DFT results

According to PBEsol on HSE06 bands+SOC, GaAsSiTe [P3m1] has an electron mobility averaged over all directions at 300 K of 354.0 cm²/Vs, a basal-plane electron mobility at 300 K of 406.9 cm²/Vs, a mobility of electrons parallel to the c axis at T = 300 K of 248.2 cm²/Vs, a 300 K hole mobility μ_p, avg. over crystal directions of 534.6 cm²/Vs, a 300 K ab-plane hole mobility μ_h of 277.0 cm²/Vs and a μ_h along c at 300 K of 1050 cm²/Vs.
According to PET-OMAD-S (machine-learned potential), TaW3 [#71] has an incompressibility of 264 GPa.
At the r2SCAN+D3(BJ) level, CSe [#62] shows a calculated minimum direct band gap of 2.756 eV.
At the AK13 level, ZnHfO3 [#148] shows an average electron effective mass of 1.95 m0.
At the GGA-PBEsol level, ilmenite-type CuVO3 [#148] shows a formation energy of -1.81 eV atom⁻¹.
At the r2SCAN+rVV10 level, RhIn2 [#140] shows a density of states N(E) averaged over approximately E_F ± 0.4 eV of 0.462 states/eV per atom.
According to GGA-PBEsol, Cu2CdSiS2Te2 [#5] (under uniaxial strain of -2% in the [001] direction) has an E_strain of 1.347 meV per atom and a uniaxial stress σ (positive in tension) of -0.936 GPa.
At the rVV10 level, InGaS3 [#36] (-3% axial strain along [100] at fixed cross-section) shows an E_strain of 7.165 meV per atom and a uniaxial stress σ (positive in tension) of -3.428 GPa.
According to r²SCAN, TiZnAl [P-6m2] (on the lattice of TiZnGa) has a calculated band gap of 0.00 eV.
At the WC level, NbW2Pt3 [#123] shows a density of states N(E) averaged over approximately E_F ± 0.2 eV of 0.732 states/eV per atom.
According to r2SCAN-L, BaMgIn3 [#119] (under biaxial strain of -1% in the (001) plane) has an atomic volume of 29.3 Å3/atom.
At the r²SCAN level, PdIn2 [I4/mcm] shows a ρ of 9.062 g/cm^3, a mean nearest-neighbour (NN) spacing of 2.831 Å, a lattice constant a of 6.565 Å, a cell parameter along the c axis of 5.715 Å and an avg. NN distance at the Pd site (10 neighbors) of 2.836 Å.
At the r²SCAN level, InAlPSb [#17] (with the lattice vectors of InAlAsSb) shows a lowest zone-centre optic mode frequency (negative when imaginary) of 56.96 cm⁻¹.
At the HSE06 level, BaMg2Au2 [#139] shows a density of states N(E) averaged over approximately E_F ± 0.2 eV of 0.409 states/eV per atom, a VRH shear modulus G of 19.15 GPa, a modulus of elasticity (Hill average) of 50.32 GPa, a c11 of 66.44 GPa, a c12 of 34.75 GPa and a c13 of 34.07 GPa.
According to vdW-DF-cx, CuO [#131] ((100) biaxial strain, ε_∥ = +4.5%, ε_⊥ = 0) (remark: without LO-TO splitting) has a highest-frequency Γ mode without LO–TO splitting of 443 cm⁻¹. Measurements on unstrained CuO (monoclinic tenorite, C2/c) find a highest zone-centre phonon of 633.5 cm⁻¹ (powder, in situ Raman).
According to r²SCAN, Hf2GaP [P63/mmc] has a density of states N(E) averaged over approximately E_F ± 0.2 eV of 0.357 states/eV per atom.
According to HSE06, delafossite PtCoO2 (shear strain of +1.5% between the [1-100] and [11-20] directions) has a calculated band gap of 0.00 eV. Experimentally, unstrained PtCoO2 (delafossite 3R, R-3m) has a band gap of 0 eV (metallic, no gap).
According to DD-r2SCANH, Y2ScAlN4 [Pmmm] has a calculated band gap of 1.54 eV.
At the r2SCAN+rVV10 level, L12 Ni3Co [#221] (under biaxial strain of +0.8% in the (001) plane) (remark: doubtful: the cells may be in different spin or electronic states, so their differences needn't come from the stated change) shows an atomic volume of 10.5 Å3/atom.
According to HSE06, PtAg3 [Pm-3m] (remark: doubtful) has a density of states N(E) averaged over approximately E_F ± 0.2 eV of 0.222 states/eV per atom.
According to LDA, Ni2AuAl [#123] (with the lattice vectors of Ni2AuGa) has a magnetization M of 0.00 μ_B/atom.
According to SevenNet-0 (machine-learned potential), CsZnBiBr6 [P312] has an atomic volume of 41.1 Å3/atom.
At the PBEsol+SOC level, Hf2WSb [P4/mmm] shows a calculated band gap of 0.00 eV.
At the r²SCAN level, InGa2NSb2 [#8] (remark: without LO-TO splitting) shows a highest-frequency Γ mode without LO–TO splitting of 562 cm⁻¹.